Calculated properties

Calculations on PbSnSbCl (R3m) with HSE (remark: doubtful: the step to a band edge, which was taken from another method's bands, may not hold here) yield a computed energy gap of 0.00 eV.
With r²SCANh, we obtain for 51R-silicon carbide (+1.5% uniaxial strain along [0001], other dimensions held) a computed energy gap of 2.90 eV. Experimentally, unstrained SiC (8-layer polytype, P63mc) has a band gap of 2.8 eV (optical).